Simulation summary

| Formula | Symmetry | Case | Theory | Result | lab value |
|---|---|---|---|---|---|
| nickel tantalum oxide (Ni4Ta2O9) | #165 | (10-12) slab | r2SCAN+U | valence band maximum below the vacuum level 6.8 eV | - |
| CaCdSe2 | Pmn21 | - | ensemble Monte Carlo (on r2SCAN's valleys corrected by HSE06) | (v_peak − vd(2E_peak))/v_peak for electrons 31 %; maximum electron drift velocity 1.39 10⁷ cm/s; applied field needed to bring electrons to 90% of their highest drift velocity 55 kV/cm; μe along the field (Monte Carlo) 260 cm2/V·s; threshold field Eth for peak electron velocity 73 kV/cm; average carrier energy for electrons under a 100 kV/cm applied field 0.674 eV | - |
| PdAg7 intermetallic | #225 | - | r2SCAN | compression modulus 113 GPa | - |
| Rb2PdCl3F | #38 | - | optB86b-vdW | average volume per atom 28 A^3/atom | - |
| Zn2SnGeSb4 | #82 | - | HSEsol | heat of formation -0.1 eV atom⁻¹ | - |
| La2GeSi2 | Cmcm | - | r2SCAN | density 5.67 g/cm³; E_hull (compound itself excluded from the hull) 30 meV atom⁻¹; energy of cohesion 5.00 eV atom⁻¹; D(EF) 0.51 per eV per atom | - |
| potassium mercury telluride (K5Hg2Te5) | #12 | - | r2SCAN+rVV10, with independent particles | k_film(365 nm) 0.72; optical constant n of the film at a wavelength of 365 nm 2.39 | - |
| Ba2YInSe5 | Cmc21 | - | HSE06 | computed Eg^dir 2.07 eV | band gap = 2.31 eV (powder, diffuse reflectance) |